SbPbF7 [P-1], at 4 GPa by rVV10 (remark: doubtful) => hole mass (harmonic mean over directions) 2.930 m_e
Mg4Zn3O7 [R3m], -4.5% biaxial strain in the (11-20) plane, other dimensions held by CHGNet 0.3.0 (machine-learned potential) => energy relative to the unstrained cell 51.96 meV/atom, mean in-plane stress, positive in tension -21.32 GPa
AsB4P3 [I-42m, #121], under uniaxial strain of -2% in the [001] direction by DFT (PBEsol) => theoretical smallest direct gap 0.948 eV
WSn2S4Se2 [P-1], P-1 order by HSE06 hybrid DFT (remark: doubtful: it includes the strain energy of another functional's geometry) => energy of formation -0.41 eV per atom
CuMnO2 [P-1, #2], uniaxial [100] strain of +1%, laterally clamped by PBEsol+U => largest spin moment on one atom 3.818 μB [expt.: unstrained CuMnO2 (triclinic, magnetically ordered, P-1): ordered moment 3.05 μB (powder, for Mn, earlier neutron diffraction)]
Mn4Si3SnSr2 [Amm2, #38] by BEEF-vdW => density of states within about 0.2 eV of the Fermi level 0.495 states/eV per atom, spin polarisation near the Fermi level 0.36 %, largest spin moment on one atom 2.109 μB
CaFeNiSi2 [I-4m2, #119] by DFT (PBEsol) => theoretical band gap 0.00 eV
Ti3SiC [Cmcm] by optB88-vdW => theoretical band gap 0.00 eV
C2MgNi [P4/nmm, #129] by PET-OMat-S (machine-learned potential) (remark: without LO-TO splitting) => top optical phonon 1475 cm⁻¹
Cu3SSe3V [R3m, #160] by HSE12s => elastic Debye temperature 235.9 K
Ir2MoNi4W [Amm2, #38] by DFT (PBEsol) => theoretical band gap 0.00 eV
F9Ni2Rb3 [P63/mmc, #194] by r2SCAN meta-GGA => largest spin moment on one atom 1.010 μB
Co3CrS4 [P-43m, #215], +2% equibiaxial strain in (001), other strain components zero by DFT (PBEsol) => energy relative to the unstrained cell 6.773 meV/atom, mean in-plane stress, positive in tension 3.401 GPa
Pd8Sn3 [C2/m, #12], under uniaxial strain of +4.5% in the [100] direction by r2SCAN+D3(BJ)-ATM => volume 16.2 Å³ per atom
YZn2Ga6 [P6/mmm] by r2SCAN meta-GGA => energy of formation -0.07 eV per atom
Al4Se5Te [C2, #5] by DFT-LDA => volume 20.9 Å³ per atom
CoIrSi2V2 [P-4m2, #115], under uniaxial strain of -1% in the [110] direction by DFT (PBEsol) => energy relative to the unstrained cell 0.940 meV/atom, uniaxial stress, positive in tension -2.080 GPa
MgTa2O6 [P42/mnm], -3% uniaxial strain along [110] by PET-OMat-S (machine-learned potential) => energy relative to the unstrained cell 11.78 meV/atom, uniaxial stress, positive in tension -10.94 GPa
C2GeSi7 [Imm2, #44] by DFT (PBEsol) => longest distance from C to its first shell of neighbours 2.016 Å
CuMg4Pd3 [Cmcm, #63] by HSE12s => theoretical band gap 0.00 eV
Ge3Pb6Sn [I-4m2, #119], +3% (001) biaxial strain by PET-MAD-S 1.6 (machine-learned potential) => volume 36.0 Å³ per atom
LaPtSn2 [P21/m, #11] by DFT (PBEsol) => lattice constant a 4.561 Å, lattice constant b 4.566 Å, lattice constant c 9.670 Å, density 9.639 g/cm³, mean distance to the nearest neighbour 2.793 Å, β of the conventional cell 102.1 °
C16H22Br6F2As2Sn [P-1, #2] by PET-MAD-S 1.6+D3(BJ) (machine-learned potential) => volume 13.7 Å³ per atom
Ca4GeMg4Si3 [I4mm, #107], +1.5% equibiaxial strain in (001), other strain components zero by HSE06 hybrid DFT => mean distance to the nearest neighbour 2.893 Å, shortest distance from Mg to its first shell of neighbours 2.781 Å, longest distance from Mg to its first shell of neighbours 3.371 Å